Simulation summary

LDA run on BrGe2P, 2D form, uniaxial Δa/a_0 = +1.2%, with a the shortest lattice vector finished: EA = 4.78 eV
PET-OMAD-S (machine-learned potential) run on rocksalt magnesium sulphide (space group Fm-3m) finished: atomic volume = 17.4 A^3/atom; vs experiment: volume 17.61 Å³/atom (diffraction)